| crystal | space group | system | method | remark | result | experiment |
|---|---|---|---|---|---|---|
| monoclinic WMo3S4Te4 | Pm | - | PBE+D3(BJ) | - | density of states within about 0.4 eV of the Fermi energy 0.354 states/eV per atom | - |
| TiMo3Se4Te4 | P3m1 | +2% biaxial strain in the (0001) plane | PBE+rVV10L | - | density of states within about 0.4 eV of the Fermi energy 0.319 states/eV per atom | - |
| TaWSe4 | P-3m1 | -0.8% uniaxial strain along [1-100] | PBE+D3(BJ) | - | density of states within about 0.4 eV of the Fermi energy 0.353 states/eV per atom; total energy per atom referenced to zero strain 0.718 meV/atom; uniaxial stress (tension positive) -1.314 GPa | - |
| orthorhombic CaHfCo5Ni5 | Cmm2 | -3.6% axial strain in the [010] direction | DFT (LDA) | - | density of states within about 0.4 eV of the Fermi energy 1.368 states/eV per atom; degree of spin polarisation around EF -42.80 %; maximum local spin moment 1.317 μB; total energy per atom referenced to zero strain 11.58 meV/atom; uniaxial stress (tension positive) -7.984 GPa | - |
| α-elemental tin | - | 0.5 GPa | DFT (LDA) | - | density of states within about 0.4 eV of the Fermi energy 0.074 states/eV per atom | - |
| hexagonal HfMn6Sn6 | P6/mmm | -1.5% (0001) biaxial strain | WC | - | density of states within about 0.4 eV of the Fermi energy 0.530 states/eV per atom; degree of spin polarisation around EF -2.23 %; maximum local spin moment 2.319 μB | unstrained HfMn6Sn6 (P6/mmm): ordered moment 2.18 μB (powder, for Mn, 2 K, neutron diffraction) |
| HfVSe4 | P-3m1 | +2% biaxial strain in the (0001) plane, other dimensions held | DFT-PBE | - | density of states within about 0.4 eV of the Fermi energy 0.466 states/eV per atom; degree of spin polarisation around EF 69.98 %; maximum local spin moment 1.643 μB | - |
| MnFe2Pt3Ni6 | Pmm2 | - | DFT-PBEsol | - | density of states within about 0.4 eV of the Fermi energy 0.854 states/eV per atom; degree of spin polarisation around EF -30.37 %; maximum local spin moment 3.358 μB | - |
| ZrNbRu2Si2 | Pm | - | DFT-PBEsol | - | density of states within about 0.4 eV of the Fermi energy 0.642 states/eV per atom | - |
| Li8VO6 | R-3 | +2.25% biaxial strain in the (0001) plane | DFT-PBE | doubtful: the average over energy may be far from the value at the Fermi level itself, and can even change the other way | density of states within about 0.4 eV of the Fermi energy 0.225 states/eV per atom | - |
| rhombohedral Sn3Si4C3Ge4 | R3m | - | DFT (LDA) | - | density of states within about 0.4 eV of the Fermi energy 0.274 states/eV per atom | - |
| cubic Zn3O4 | Fd-3m | - | DFT-PBE | - | density of states within about 0.4 eV of the Fermi energy 0.814 states/eV per atom | - |